1. orthorhombic NbRuCuAl intermetallic [Pmmm]: DFT (PBEsol) density of states within about 0.2 eV of the Fermi level 0.512 states/eV per atom, mean Fermi velocity 5.127 10⁵ m/s
2. In2NAs [R3m]: DFT (PBE) density of states within about 0.2 eV of the Fermi level 0.195 states/eV per atom, mean Fermi velocity 3.627 10⁵ m/s, Drude plasma energy (mean over directions) 1.998 eV, Drude plasma energy (in the basal plane) 2.239 eV, resistivity times mean free path, ρλ (mean over directions) 55.69 10⁻¹⁶ Ω m², resistivity times mean free path, ρλ (in the basal plane) 44.03 10⁻¹⁶ Ω m²
3. rhombohedral platinum telluride Pt₂Te₃ [R3̄m]: DFT (PBE) density of states within about 0.2 eV of the Fermi level 0.278 states/eV per atom
4. rhombohedral HfZrWMo₃ intermetallic [R3m]: optB86b-vdW density of states within about 0.2 eV of the Fermi level 0.515 states/eV per atom
5. anti-NiAs-type niobium nitride, -0.8% biaxial strain in the (0001) plane: DFT (PBE) density of states within about 0.2 eV of the Fermi level 0.198 states/eV per atom, mean Fermi velocity 4.419 10⁵ m/s, energy relative to the unstrained cell 3.176 meV/atom, mean in-plane stress, positive in tension -5.877 GPa
6. monoclinic Al₂Ga₂N₃Sb [Pm], -2.25% biaxial strain in the (001) plane, other dimensions held: DFT (PBEsol) density of states within about 0.2 eV of the Fermi level 0.096 states/eV per atom, energy relative to the unstrained cell 14.31 meV/atom, mean in-plane stress, positive in tension -7.176 GPa
7. Mg3Al [Pm-3m]: AM05 density of states within about 0.2 eV of the Fermi level 0.406 states/eV per atom, mean Fermi velocity 10.08 10⁵ m/s
8. cubic MgAg₂Cd intermetallic [Fm3̄m]: PBE+D3(BJ) density of states within about 0.2 eV of the Fermi level 0.271 states/eV per atom, mean Fermi velocity 13.67 10⁵ m/s
9. Mo4Se3 [R-3m]: optB88-vdW density of states within about 0.2 eV of the Fermi level 0.636 states/eV per atom
10. Se₃SnTeZr, ultrathin sheet, +1.5% biaxial strain in its plane: DFT (PBEsol) density of states within about 0.2 eV of the Fermi level 0.181 states/eV per atom, energy relative to the unstrained cell 3.999 meV/atom, mean in-plane stress, positive in tension 0.998 N/m
11. orthorhombic MnFePd₃Ni₃ intermetallic [Pmmm], +1.6% uniaxial strain along [010]: DFT (PBEsol) density of states within about 0.2 eV of the Fermi level 0.683 states/eV per atom, spin polarisation near the Fermi level -39.02 %, largest spin moment on one atom 3.655 μB, energy relative to the unstrained cell 1.673 meV/atom, uniaxial stress, positive in tension 2.717 GPa
12. trigonal tantalum niobium nitride TaNbN [P3m1], on the lattice of TaNbC: LDA (VWN) density of states within about 0.2 eV of the Fermi level 0.442 states/eV per atom, mean Fermi velocity 5.814 10⁵ m/s
13. orthorhombic lanthanum gold aluminum silicide La₂AuAl₃Si₃ [Amm2], at 1 GPa: DFT (PBEsol) density of states within about 0.2 eV of the Fermi level 0.522 states/eV per atom
14. cubic PtFe intermetallic [Pm3̄m], on the lattice of CoFe: DFT (PBE) density of states within about 0.2 eV of the Fermi level 1.323 states/eV per atom, mean Fermi velocity 3.711 10⁵ m/s, spin polarisation near the Fermi level -45.91 %, largest spin moment on one atom 2.448 μB; vs experimental value: unstrained PtFe (CuAuI type, P4/mmm): ordered moment 2.8 μB (for Fe, 300 K, ordered, moment parallel to c, neutron diffraction)
15. BaLaNi2O6 [P4/mmm]: AM05 density of states within about 0.2 eV of the Fermi level 0.875 states/eV per atom
16. A15 AuNb₃: DFT (PBE) density of states within about 0.2 eV of the Fermi level 1.402 states/eV per atom
17. orthorhombic TiSi (titanium monosilicide) [Cmmm], +2% uniaxial strain along [100]: rSCAN density of states within about 0.2 eV of the Fermi level 0.506 states/eV per atom
18. TaNbN2 [P-6m2], -1% biaxial strain in the (0001) plane: DFT (PBE) density of states within about 0.2 eV of the Fermi level 0.187 states/eV per atom, mean Fermi velocity 4.118 10⁵ m/s, energy relative to the unstrained cell 5.365 meV/atom, mean in-plane stress, positive in tension -7.759 GPa
19. orthorhombic zirconium hafnium nitride ZrHfN₂ [Pmmn]: r2SCAN meta-GGA density of states within about 0.2 eV of the Fermi level 0.260 states/eV per atom
20. hexagonal lithium carbide LiC₆ [P6/mmm], +3% biaxial strain in the (0001) plane: GFN1-xTB (tight binding) density of states within about 0.2 eV of the Fermi level 0.207 states/eV per atom, energy relative to the unstrained cell 51.14 meV/atom, mean in-plane stress, positive in tension 30.09 GPa
21. orthorhombic YNbCoAu intermetallic [Amm2], at 6 GPa: DFT (PBEsol) density of states within about 0.2 eV of the Fermi level 0.527 states/eV per atom, mean Fermi velocity 3.335 10⁵ m/s
22. cubic lithium germanide Li₃Ge [Fm3̄m]: r2SCAN meta-GGA density of states within about 0.2 eV of the Fermi level 0.325 states/eV per atom, mean Fermi velocity 7.694 10⁵ m/s, shear modulus (Hill average) 25.02 GPa, Young's modulus (Hill average) 60.61 GPa, elastic constant C11 48.15 GPa, elastic constant C12 28.42 GPa
23. Ba2RuMnBi4 [I-4m2], +1.5% biaxial strain in the (001) plane: AM05 (remark: doubtful) density of states within about 0.2 eV of the Fermi level 1.102 states/eV per atom
24. PtCuAl3 [P3m1], +2% biaxial strain in the (0001) plane, other dimensions held: DFT (PBE) density of states within about 0.2 eV of the Fermi level 0.194 states/eV per atom, energy relative to the unstrained cell 10.69 meV/atom, mean in-plane stress, positive in tension 5.232 GPa
25. Ge2InSbTe5 [P3m1]: DFT (PBE) density of states within about 0.2 eV of the Fermi level 0.325 states/eV per atom
26. T′-praseodymium cuprate [I4/mmm], +1% biaxial strain in the (001) plane: DFT (PBE) density of states within about 0.2 eV of the Fermi level 1.743 states/eV per atom, spin polarisation near the Fermi level 95.44 %, largest spin moment on one atom 1.715 μB, energy relative to the unstrained cell 2.744 meV/atom, mean in-plane stress, positive in tension 3.598 GPa; vs experimental value: unstrained Pr2CuO4 (I4/mmm): ordered moment 0.45 μB (single crystal, for Cu, 20 K, single-crystal neutron diffraction)
27. TiW4 [Fmmm]: MS2 density of states within about 0.2 eV of the Fermi level 0.652 states/eV per atom
28. rhombohedral tantalum tungsten carbide TaWC₂ [R3̄m], -1.5% biaxial strain in the (10-10) plane: DFT (PBE) density of states within about 0.2 eV of the Fermi level 0.385 states/eV per atom, mean Fermi velocity 7.212 10⁵ m/s, energy relative to the unstrained cell 10.17 meV/atom, mean in-plane stress, positive in tension -10.10 GPa
29. MoReTe4 [P-6m2]: DFT (PBE) density of states within about 0.2 eV of the Fermi level 0.523 states/eV per atom, spin polarisation near the Fermi level 36.98 %, largest spin moment on one atom 0.653 μB
30. rhombohedral C₃Hf₄N [R3̄m]: DFT (PBEsol) density of states within about 0.2 eV of the Fermi level 0.152 states/eV per atom
31. hexagonal tantalum titanium nitride Ta₂TiN₃ [P6̄m2], at 4 GPa: r2SCAN meta-GGA (remark: doubtful: the average over energy may be far from the value at the Fermi level itself, and can even change the other way) density of states within about 0.2 eV of the Fermi level 0.429 states/eV per atom
32. rhombohedral hafnium zirconium selenide HfZrSe₄ [R3̄m], -3% biaxial strain in the (0001) plane: DFT (PBEsol) density of states within about 0.2 eV of the Fermi level 0.451 states/eV per atom, energy relative to the unstrained cell 27.80 meV/atom, mean in-plane stress, positive in tension -6.412 GPa